Tl3FeI2F4 (P4/mmm)
functional: DFT-r2SCAN
remark: or more
mean electron mass: 50.00 electron masses

Ti3B4C (R-3m, No. 166)
functional: DFT-r2SCAN
volume: 8.9 Å³ per atom

Cs2S2 (Immm)
functional: DFT-r2SCAN
net moment: 0.00 μB per atom

Mg2Cd (I4/mmm, No. 139)
functional: r2SCAN, for the best-conducting or the mean polarisation
energy of the lowest plasmon for the best-conducting or the mean polarisation: 9.34 eV

NbGaAl2 (I4/mmm)
functional: phonons alone in PBEsol, at 300 K
mean free path of electrons at 300 K: 47.4 nm

ScZr5Sn2 (I4/mmm, No. 139)
functional: DFT-r2SCAN
energy of formation: -0.40 eV per atom

Mg2SiO4 (P-3m1, No. 164)
functional: DFT-r2SCAN
volume: 10.4 Å³ per atom
measured: Mg2SiO4 (Pnma): volume 10.33 Å³/atom (298 K, diffraction)

Cs3NiH4F (P4/mmm, No. 123)
functional: r2SCAN+rVV10
energy of formation: -0.83 eV per atom

Sr(SCN)2 (P-4m2, No. 115)
functional: DD-r2SCANH with spin-orbit coupling
calculated band gap: 6.04 eV

ZnAl (P-6m2, No. 187), wavelength: 633, thickness: 10
functional: DFT-PBEsol
least plasma energy over polarisations: 9.39 eV
ratio of the second-greatest to the greatest of the three principal plasma energies: 0.87
reflectance at 633 nm: 92 %
plasmonic quality −ε1/ε2 at 633 nm: 2.88
lightness L*: 97
redness a*: 0.00

CdSb2O6 (P-31m, No. 162)
functional: an optimally tuned hybrid (PBE-based)
tuned share of exact exchange at short range: 25.6 %
spread of the Wannier function that it's tuned on: 0.87 Å²

Ca2PCl (R-3m, No. 166)
functional: r2SCAN+rVV10 with independent particles and HSE06's gap, at 589 nm
birefringence at 589 nm, if that lies below the direct gap: 0.128
refractive index at 589 nm, if that lies below the direct gap: 2.50

CaInSnH (P3m1, No. 156)
functional: r2SCAN+rVV10
energy of formation: -0.38 eV per atom

CsAgBr2 (Cmcm, No. 63)
functional: DFT-r2SCAN
electronic permittivity by r2SCAN: 3.48

Na2HgI4 (I-42m, No. 121)
functional: r2SCAN+rVV10
volume: 40.1 Å³ per atom

Cs4UO5 (I4, No. 79)
functional: DFT-r2SCAN
density: 5.79 g/cm³
cohesive energy: 4.60 eV/atom

Li2AuBi (Fm-3m)
functional: DFT-r2SCAN
width of the hyperbolic range of photon energy: 0.00 eV
chroma C*: 1
lightness L*: 91
redness a*: -1
yellowness b*: 1
least plasma energy over polarisations: 7.18 eV

galena (PbS) (Fm-3m)
functional: an optimally tuned hybrid (PBE-based)
tuned share of exact exchange at short range: 18.1 %
spread of the Wannier function that it's tuned on: 4.16 Å²

CrTe2Cl (Cmcm)
functional: DFT-HSE06
band gap by HSE06: 0.40 eV

Mg2PdAg (Fm-3m, No. 225)
functional: DFT-PBEsol
net moment: 0.00 μB per atom

Bi2InAlSe5 (R3m, No. 160)
functional: HSE06 with spin-orbit coupling
excess of the least direct gap over the band gap with spin-orbit coupling in HSE06: 0.06 eV
valley splitting of the valence edge in HSE06: 0.000 meV

PbBr4 (C2/m)
functional: DFT-r2SCAN
net moment: 0.00 μB per atom

Pa3Co3Sb4 (I-43d, No. 220), element: Sb
functional: r2SCAN+rVV10, harmonic
root-mean-square displacement of Sb along one axis at 298 K by r2SCAN with dispersion forces: 0.067 Å

Lu2CI2 (R-3m, No. 166)
functional: r2SCAN+D4
calculated band gap of a free layer: 0.75 eV

Li3BiTe3 (R-3, No. 148)
functional: r2SCAN+rVV10
change of the mean refractive index with pressure: 24.60 10⁻³ per GPa
largest stress-optic coefficient: 50.19 per TPa
largest acousto-optic figure of merit for longitudinal sound: 45.7 10⁻¹⁵ s³/kg
largest Brillouin figure n⁷p²/ρv: 1291.9 10⁻⁹ m² s/kg

π-SmBO3 (C2/c, No. 15)
functional: DFT-r2SCAN
remark: 4f moments left out
net moment: 0.00 μB per atom

As2SeS2 (P2_1, No. 4)
functional: r2SCAN+D4
calculated band gap: 1.81 eV
measured: As2SeS2 (amorphous): optical gap 2.1 eV

ordered Cd0.5Zn0.5Te (R3m, No. 160)
functional: DFT-HSE06
calculated band gap: 1.69 eV

TlGaS2 (I4/mcm, No. 140)
functional: DFT-HSE06
calculated band gap: 1.33 eV
measured: TlGaS2 (monoclinic layered, C2/c): band gap 2.55 eV (10 K)

SbF3 (Ama2, No. 40)
functional: DFT-HSE06
calculated least direct gap: 6.36 eV

KNbWO6 (Ima2, No. 46)
functional: DFT-r2SCAN
energy of formation: -2.60 eV per atom

YCCl (P2_1/c, No. 14)
functional: r2SCAN+rVV10, from the Fermi surface
mean plasma frequency: 2.46 eV